Formula; Symmetry; System; Functional; Calculated band gap [eV]; lab value
LaAlGe; I41md; at 1 GPa; DFT-r2SCAN; 0.00; LaAlGe (I41md) at ambient pressure: band gap = 0 eV (a metal, no gap)
tetragonal KNa2CuO2; I4mm, No. 107; at 12 GPa; DFT (LDA); 1.95; -